Simulation summary

According to DFT (PBE), ZrSiC2 (P63mc) has a calculated lowest direct band-gap energy E$_{dir}$ of 0.944 eV.

According to GW (G0W0@PBEsol), ordered Mg$_{0.25}$Zn$_{0.75}$O (No. 25) has a calculated lowest direct band-gap energy E$_{dir}$ of 2.284 eV. When Mg0.25Zn0.75O (alloy, wurtzite, P63mc) is measured, the band gap is 3.8 eV (film, 300 K, optical absorption).